Simulation summary

Task: estimate the PET-OMat-S (machine-learned potential) result for InCu4Mg3 (I4/mmm).
Answer: K0 75 GPa

Q: What does optB88-vdW+SOC give for Pd2USi2 (I4/mmm)?
A: The magnetization M is 0.0 μB per atom.

Task: estimate the SCAN result for TiMnF6 (R-3) (remark: doubtful).
Answer: conduction-band effective mass 4.66 mₑ

Task: estimate the DFT-HSE06 result for Al6GaBN8 (P3m1) (constrained to the InAl6BN8 lattice).
Answer: average nearest-neighbour interatomic distance 1.852 Å and average Ga-site bond length (4 nearest neighbors) 1.942 Å

Task: estimate the DFT-PBEsol result for WMoBa2O6 (Fm-3m) (remark: doubtful).
Answer: longitudinal wave speed cL in a polycrystal 6.220 km s⁻¹, polycrystalline transverse sound velocity 3.396 km s⁻¹ and Debye temperature from elastic constants 479.5 K

Task: estimate the DFT-r2SCAN result for PtNiCo2W2Ti2 (Cmmm) (-1% equibiaxial strain in (001)).
Answer: density of states within about 0.2 eV of the Fermi energy 0.893 states/eV per atom, E(ε) − E(0) 2.387 meV atom⁻¹ and mean in-plane stress (negative in compression) -2.814 GPa

Task: estimate the PBEsol+DMFT result for CuAgF6 (R-3).
Answer: highest long-lived on-site d-electron moment in the paramagnetic (PM) phase 0.216 Bohr magnetons and largest instantaneous d-shell magnetic moment 0.961 Bohr magnetons

Task: estimate the DFT-HSE06 result for Ga5As2Sb3 (I-4m2) (uniaxial strain ∥ [110]: +2.4%, transverse dimensions constant).
Answer: calculated lowest direct bandgap 0.553 eV, E(ε) − E(0) 4.159 meV atom⁻¹ and uniaxial tensile stress (negative in compression) 2.293 GPa

Experimentally, Ge (γ, tP12, P43212) has a density of 5880 kg/m³, or 5.88 g/cm³ (metastable, decompressed from high pressure). Experimentally, unstrained Ge (st12, P43212) has a = 5.93, c = 6.98 Å.
Task: estimate the DFT-HSE06 result for Ge (P43212) (+1.5% biaxial strain in the (100) plane).
Answer: lattice constant c 7.169 Å, density 5.679 g/cm³, average nearest-neighbour interatomic distance 2.487 Å, minimum first-shell distance around Ge 2.487 Å, first-shell Ge bond distance (max.) 2.532 Å and relative change in the (100) interplanar spacing -0.355 %

Task: estimate the DFT-r2SCAN result for Zn2OS (I-42d).
Answer: lattice parameter a 4.962 Å, lattice constant c 9.922 Å, density 4.862 g/cm³ and average nearest-neighbour interatomic distance 2.082 Å

Task: estimate the DFT-HSE06 result for MgSn3O4 (P4mm).
Answer: calculated E_gap 1.5 eV

Q: What does DFT-r2SCAN give for Zn2Cd5Se3Te4 (R3m)?
A: The calculated lowest direct bandgap is 0.637 eV.

Task: estimate the PET-MAD-S 1.6 (machine-learned potential) result for ZrMgNa2SeS3 (Pm).
Answer: ΔHf -1.7 eV per atom

Q: What does LDA (VWN)+SOC give for Pb3Cd2S3Se2 (R-3m) (constrained to the Mg2Pb3S3Se2 lattice)?
A: The calculated E_gap is 0.4 eV.

Q: What does HSE06+D3 give for Sb2STe2 (P2/m) ([010] axis strained uniaxially by +2%)?
A: The first-shell Sb bond distance (max.) is 3.226 Å and the mean transverse strain ε_trans is -0.657 %.

Q: What does SCAN+rVV10 give for Cr2Sc2CSi2 (C2/m)?
A: The density of states within about 0.2 eV of the Fermi energy is 0.338 states/eV per atom.

Task: estimate the DFT (LDA) result for Pb3BaS4 (P4/mmm).
Answer: conduction-band effective mass 0.16 mₑ

Experimentally, unstrained InTi3 (D0_19 (Ni3Sn type), P63/mmc) has a = 5.92 Å (298 K, X-ray diffraction).
Task: estimate the DFT-r2SCAN result for Ni3Sn-type InTi3 ([1-100] axis strained uniaxially by +0.5%).
Answer: lattice parameter a 5.921 Å, lattice constant c 4.770 Å, density 5.947 g/cm³, average nearest-neighbour interatomic distance 2.924 Å, minimum first-shell distance around In 2.937 Å and first-shell In bond distance (max.) 2.963 Å

Q: What does DFT-r2SCAN give for a 2D form of ReMoSe4 (uniaxial strain of -0.5% parallel to the shortest primitive vector)?
A: The lattice parameter a is 3.245 Å, the unit-cell parameter b is 5.803 Å, the average nearest-neighbour interatomic distance is 2.511 Å, the thickness excluding van der Waals radii is 3.519 Å, the minimum first-shell distance around Se is 2.492 Å and the first-shell Se bond distance (max.) is 2.600 Å.

Q: What does DFT-HSE06 give for PbCaK2Br6 (Fm-3m)?
A: The conduction-band effective mass is 0.43 mₑ.

Task: estimate the DFT (LDA) result for MoW2Se3STe2 (P1) (ordered P1 structure with 38% unlike-atom pairs) (remark: doubtful: it includes the strain energy of another functional's geometry).
Answer: ΔHf -0.5 eV per atom

Task: estimate the OFR2 result for AlCoCa2O6 (C2/m) (constrained to the Ca2IrAlO6 lattice).
Answer: magnetization M 0.2 μB per atom

Q: What does DFT-HSE06 give for SrHOI (P6_3mc)?
A: The calculated lowest direct bandgap is 4.593 eV and the reciprocal of the direction-averaged inverse hole effective mass is 0.847 mₑ.

Q: What does DFT-PBEsol give for Sn5MgSe6 (C2/m) (remark: doubtful: it includes the strain energy of another functional's geometry)?
A: The ΔHf is -0.6 eV per atom.

Q: What does DFT-r2SCAN give for InPtMnTi (F-43m) (constrained to the TiMnPtAl lattice) (remark: doubtful)?
A: The density of states within about 0.2 eV of the Fermi energy is 0.793 states/eV per atom, the average band velocity magnitude at EF is 3.231 10⁵ m/s, the spin polarization P close to the Fermi level is -39.88 % and the highest spin moment of any atom is 2.759 Bohr magnetons.

Task: estimate the vdW-DF2 result for Ga2Cu2La (P4/nmm) (constrained to the LaIr2Ga2 lattice).
Answer: density of states within about 0.2 eV of the Fermi energy 0.710 states/eV per atom

Task: estimate the DFT-r2SCAN result for Al4Ru5Ti (P4/mmm) (under 5 GPa pressure).
Answer: volume per atom 13 Å³/atom

Q: What does SG4 give for C14H4Se12 (P-1)?
A: The reciprocal of the direction-averaged inverse hole effective mass is 1.321 mₑ.

Q: What does DFT-PBEsol give for CrLaCl2F4 (I4/mmm) (+2% equibiaxial strain in (001))?
A: The highest spin moment of any atom is 2.792 Bohr magnetons, the MCA energy (positive for easy-axis anisotropy) is 0.005 meV atom⁻¹, the magnetocrystalline anisotropy energy per unit volume (positive values favor an easy axis) is 0.036 MJ/m³, the orbital magnetic moment of the most magnetic element is -0.046 Bohr magnetons, the E(ε) − E(0) is 9.428 meV atom⁻¹ and the mean in-plane stress (negative in compression) is 3.517 GPa.

Q: What does optPBE-vdW give for OsLaSbO6 (P312) (remark: doubtful)?
A: The reciprocal of the direction-averaged inverse hole effective mass is 2.170 mₑ.

Q: What does DFT (LDA) give for IrZrLiSi (F-43m) (constrained to the LiTiIrSi lattice)?
A: The calculated lowest direct bandgap is 2.059 eV.

When unstrained ZrBaO3 (cubic perovskite, Pm-3m) is measured, the band gap is 4.76 eV (UV-visible transmittance).
Task: estimate the HISS result for cubic ZrBaO3 (-2% equibiaxial strain in (110)).
Answer: calculated E_gap 5.4 eV